[HSE06 with spin-orbit coupling where it matters, averaged at 300 K] orthorhombic SrCaZnP2 in No. 36: direction-averaged hole mass from HSE06 = 0.42 m_0
[r²SCAN] rhombohedral ScInO3 in No. 148: volume = 12.2 Å³/atom
[r²SCAN] tetragonal CrB in I41/amd, spin-orbit: if heavy: minimum over directions of the phonon-limited resistivity ρ at 300 K (r2SCAN, with SOC correction if any) = 12.92 micro-ohm cm, resistivity anisotropy ρ_max/ρ_min (r2SCAN, with any spin-orbit correction) = 1.36, phonon contribution to the resistivity at 77 K from Ziman's formula with the r2SCAN functional and any spin-orbit coupling (SOC) correction = 0.61 micro-ohm cm, (1/ρ)(dρ/dT) of the phonon-limited resistivity at 300 K in r2SCAN with any SOC correction = 0.467 % per K, Drude momentum relaxation time of electrons at 300 K in r2SCAN, with any spin-orbit coupling correction included = 16.6 fs, ħω_p (r2SCAN, incl. any SOC correction) = 4.56 eV
[r²SCAN] rhombohedral SiAsTe3 in No. 160: volume = 28.0 Å³/atom
[HSE06] orthorhombic Ag2SiS3 in No. 36: calculated energy band gap = 2.31 eV
[r2SCAN+rVV10] cubic In4SbTe3 in No. 221: formation energy from the elements = -0.33 eV per atom
[r²SCAN] triclinic In5B6Se6 in No. 2: formation energy from the elements = -0.36 eV per atom
[r²SCAN] (101) orthorhombic ScPtAl surface in No. 62: E_surf = 1.55 J/m²
[r²SCAN] ScOsGe in P-62m, (10-11) surface: E_surf = 2.04 J/m²
[r2SCAN+rVV10] (11-20) rhombohedral Bi3ScS6 surface in No. 148: E_surf = 0.41 J/m²
[r²SCAN] fluorite-type NbH2 in Fm-3m, (111) surface: E_surf = 1.19 J/m²
[r2SCAN+rVV10, from the optical spectrum] hexagonal Sc2OS in No. 194: free-carrier plasma frequency ω_p = 1.77 eV
[r²SCAN] rhombohedral Sc20Zr7N26 in No. 166: net spin moment = 0.00 Bohr magnetons per atom
[PBEsol] B82-Zr2Al: bulk modulus B_0 = 110 GPa
[r2SCAN+rVV10] (10-12) hexagonal U2Mo surface in No. 191: E_surf = 2.66 J/m²
[Boltzmann equation in r2SCAN+rVV10] rhombohedral Rb3TlNd4Te8 in No. 166, temperature: 300: average κ_L at 300 K (BTE, r2SCAN) = 1.03 W/m·K, lowest principal lattice thermal conductivity at 300 K from the phonon Boltzmann equation with r2SCAN force constants = 0.90 W/m·K, ratio of κ_L in the most conductive direction to that in the least conductive at 300 K (Boltzmann transport, r²SCAN) = 1.21, mean phonon Γ/ω (r2SCAN+vdW, 300 K) = 2.6 %
[r2SCANh] ecandrewsite (zinc metatitanate) (remark: without LO-TO splitting): top zone-centre optical mode = 720 cm^-1
[HSE06] hexagonal perovskite Ba5Nb4O15: calculated energy band gap = 4.25 eV [lab value: band gap = 3.85 eV (layered perovskite)]
[r2SCAN+rVV10] (103) tetragonal Ac2O2Te surface in No. 139: E_surf = 0.82 J/m²
[HSE06] α-copper gallium oxide: volume = 11.0 Å³/atom [lab value: volume = 11.32 Å³/atom (diffraction)]
[r²SCAN] Ti4GeB4N in R-3m: r2SCAN square-wire resistivity ρ (w = 8 nm, T = 300 K) = 42.0 micro-ohm cm
[r²SCAN] monoclinic CdZnP4 in No. 7: volume = 21.4 Å³/atom
[r²SCAN] hexagonal Ru2Ga2Ge6Te3 in No. 187: net spin moment = 0.00 Bohr magnetons per atom
[r2SCAN+U] MgNi2O4 in I41/amd: shear modulus = 64 GPa, Young's modulus of elasticity = 171 GPa